First-principles data

Task: estimate the PBE+U result for PtFe6Ge2O9 (space group #121).
Answer: highest spin moment of any atom 3.740 μB

Q: What does GGA-PBE give for HfFeSb (space group #26)?
A: The highest spin moment of any atom is 1.240 μB.

Task: estimate the GGA-PBE result for V3Fe2Si3 (space group #63).
Answer: highest spin moment of any atom 0.000 μB

Q: What does GGA-PBEsol give for GdBi2O4I (space group #123) (external pressure of 6 GPa)?
A: The highest spin moment of any atom is 6.773 μB.

Task: estimate the HSE06 result for a sheet of Cr3Se4 (+2% uniaxial strain along a shortest lattice vector) (remark: doubtful: the cells may be in different spin or electronic states, so their differences needn't come from the stated change).
Answer: highest spin moment of any atom 3.637 μB

Task: estimate the GGA-PBE result for PdCrO2 (space group C2/m) (+3% uniaxial strain along [010], other dimensions held).
Answer: highest spin moment of any atom 2.659 μB, strain-induced change in total energy 7.590 meV/atom and uniaxial stress (tension positive) 7.301 GPa
Measurements on unstrained PdCrO2 (delafossite, R-3m) find an ordered moment of 2.2 μB (single crystal, for Cr, 2 K, single-crystal neutron diffraction).

Q: What does HSEsol give for ordered MnSe0.5Te0.5 (space group #160) (antiferromagnetic order between adjacent (10-10) planes)?
A: The highest spin moment of any atom is 4.264 μB.

Task: estimate the HSEsol result for manganese phosphorus trisulfide (MnPS3) (space group #12) (remark: not the ground state).
Answer: highest spin moment of any atom 4.463 μB
In the lab, it shows an ordered moment of 4.43 μB (monoclinic layered, antiferromagnetic, for Mn, neutron powder diffraction).

Task: estimate the LDA+U result for CuH4NiO4 (space group P-1).
Answer: highest spin moment of any atom 1.789 μB

Q: What does HSE06 give for MnZn5O6 (space group #8) (remark: not the ground state)?
A: The highest spin moment of any atom is 4.043 μB.

Q: What does PBE+U give for LiMnRhF6 (space group P42nm)?
A: The highest spin moment of any atom is 4.660 μB.

Task: estimate the PBE+U result for BaLu2MnF10 (space group #139).
Answer: highest spin moment of any atom 4.690 μB